Simulation summary

| Formula | Space group | Theory | Result | measured |
|---|---|---|---|---|
| Ni3Bi2S2 | R-3m | DFT (r2SCAN) | heat of formation -0.3 eV per atom | - |
| Ba1 O3 Pd1 | R$\bar{3}$m, No. 166 | DFT (r2SCAN) | ab-plane effective electron mass 1.1 m_e; electron effective mass along [001] 7.9 m_e | - |
| antimony(III) fluoride | P4/nmm, No. 129 | r2SCAN+rVV10 | volume per atom 22 Å3/atom | SbF3 (Ama2): volume = 16.76 Å³/atom (diffraction) |
| Sc1 Se4 Te1 | C2/m, No. 12 | r2SCAN+rVV10 | L* 67; CIELAB a* (+ red, − green) 0.00; colour coordinate b* -5; C* 5 | - |
| I1 In1 O6 Sr1 | P$\bar{3}$1c, No. 163 | r2SCAN+SOC | spin splitting of the valence band 0.00 meV; valence-band linear Rashba/Dresselhaus spin-splitting coefficient 0.00 eV Å; CB spin splitting 0.00 meV; conduction-band spin-splitting coefficient α 0.00 eV Å | - |
| GeO2 | C2/m | DFT (r2SCAN) | average Bader charge of Ge 2.57 e; average Bader charge of O -1.28 e | - |
| InGaSb2 | I-42d | r2SCAN+rVV10 | effective mass of electrons 0.02 m_e | Ga0.5In0.5Sb (alloy, F-43m): electron mass = 0.029 m_e (polycrystal, 3.1e+17 carriers per cm³, 300 K, n-type) |
| Ag1 Al4 Ca1 | Cmcm, No. 63 | DFT (r2SCAN) | Ag–Al nearest-neighbor distance 2.56 angstrom; NN Al–Al separation 2.69 angstrom; Ca–Al nearest-neighbor distance 2.98 angstrom | - |